Calculated properties

Rb2Pt (space group P63/mmc) was studied in hybrid DFT (HSE06), where its computed band gap Eg equals 2.18 eV.
Within r2SCAN+rVV10, ordered CuSe0.5S1.5 (space group P21/m, No. 11) is found to have a magnetization M of 0.00 μB/atom.
MnGeF6 (space group Fm-3m, No. 225) was studied in r2SCAN+U+rVV10, where its cell volume per atom equals 14.7 Å³ per atom.
Within hybrid DFT (HSE06), K2Ta3I9 (space group C2/m, No. 12) is found to have a computed Eg (direct) of 1.67 eV.
Within DFT (r2SCAN), LaIrGe2 (space group Cmcm) is found to have a ρ of 9.48 g/cm³, an energy above the convex hull of competing phases of -24 meV atom⁻¹, a cohesive energy (E_coh) of 5.60 eV/atom and a DOS(EF) of 0.45 per eV per atom.
Within DFT (PBE), TbMg2 (space group P6/mmm) is found to have a G of 23 GPa and a Young's modulus of 57 GPa.
Ra2GdWO6 (space group P63/mmc, No. 194) was studied in hybrid DFT (HSE06), where its highest magnetic moment on any atom equals 6.81 μB, its spontaneous magnetization equals 0.00 T and its energy by which FM order is favored over the best competing order equals 0.0 meV per magnetic atom.
SmAgPb (space group P63mc, No. 186) was studied in DFT (r2SCAN) (remark: 4f moments left out), where its magnetization M equals 0.00 μB/atom.
KPrTe4 (space group P4/nbm, No. 125) was studied in DFT (r2SCAN), where its cell volume per atom equals 36.0 Å³ per atom. In experiments on KPrTe4 (P4/nbm), the volume is 34.89 Å³/atom (diffraction).
Within DFT (r2SCAN), Hf3Zn4Ge2 (space group P-62m, No. 189) is found to have a cell volume per atom of 16.6 Å³ per atom.
Within hybrid DFT (HSE06), Cs4Mn3F13 (space group P4/mmm, No. 123) is found to have a computed band gap Eg of 1.28 eV.
Within DFT (r2SCAN), Pb2CuF6 (space group Cmcm) is found to have a computed band gap Eg of 0.69 eV.